DFT results

1. GeTiSe3 [R-3, No. 148], freestanding sheet, 2 monolayers: r2SCAN+rVV10 largest spin moment on one atom 0.000 μB
2. Ca2PdAu [Cmmm, No. 65]: DFT (LDA) volume 21.0 Å³/atom
3. (100) CsNaHgTe2 surface [I-4m2, No. 119], 9.5 Å slab: hybrid DFT (HSE06) theoretical band gap 1.43 eV
4. (100) MgPb4Se5 surface [C2/m, No. 12], 6.1 Å slab: DFT (LDA) theoretical smallest direct gap 1.011 eV
5. MgPbSSe [P-6m2, No. 187], neutral S antisite on the Se site, supercell size: 32 atoms, reference: pure elements: PET-OMat-S (machine-learned potential) (remark: doubtful: it includes the strain energy of another functional's geometry) defect formation energy -0.21 eV
6. AgCu5 [P4/mmm, No. 123]: DFT (r2SCAN) bulk modulus 147 GPa
7. Hg8SeTe7 [P-42m, No. 111]: PET-MAD-S 1.6+D3(BJ) (machine-learned potential) bulk modulus 42 GPa
8. (11-20) Mg2Zn3STe4 surface [R3m, No. 160], 6.4 Å slab: MS0 (remark: doubtful: it includes the strain energy of another functional's geometry) surface energy 0.36 J/m2
9. RbKMg2Sb2 [P4mm, No. 99]: r2SCAN+rVV10 theoretical band gap 1.57 eV
10. L21 FeCo2Ge, substitutional Pt on the Ge site, on 1 of 8 sublattice sites: r2SCAN+rVV10 density of states within about 0.4 eV of the Fermi level 0.342 states/eV per atom, spin polarisation near the Fermi level 0.32 %, net spin moment of the cell 46.61 μB, largest spin moment on one atom 3.101 μB
11. β-ZnP2, substitutional Al on the P site (site 3 of 4), on 1 of 16 sublattice sites: DSH+SOC theoretical widest gap near the Fermi level 0.517 eV, theoretical gap between filled and empty levels 0.517 eV; vs lab value: undoped ZnP2 (P21/c): band gap 1.6 eV (a direct gap, at an unstated temperature, from exciton absorption spectra)
12. UFe2B6 [Immm, No. 71]: DFT-PBEsol lattice constant a 3.093 Å, lattice constant b 6.027 Å, lattice constant c 8.162 Å; vs lab value: a = 3.137, b = 6.181, c = 8.225 Å (single crystal, single-crystal X-ray diffraction, on the paper's own axes)
13. (100) Sr3Cr2O8 surface [C2, No. 5], 12.9 Å slab: SOGGA (remark: doubtful: it includes the strain energy of another functional's geometry) surface energy 0.66 J/m2
14. beta-MgAgSb [P4/nmm]: hybrid DFT (HSE06) density of states within about 0.4 eV of the Fermi level 0.112 states/eV per atom
15. Zr2TiNi4Sb4 [I-42m]: DFT (r2SCAN) lattice constant a 6.006 Å, lattice constant c 11.91 Å
16. LaRhZn11 [P-1, No. 2], neutral missing Zn atom (next to 2 La, 1 Rh and 9 Zn), supercell size: 26 atoms, reference: pure elements: hybrid DFT (HSE06) (remark: doubtful: it includes the strain energy of another functional's geometry) defect formation energy 1.02 eV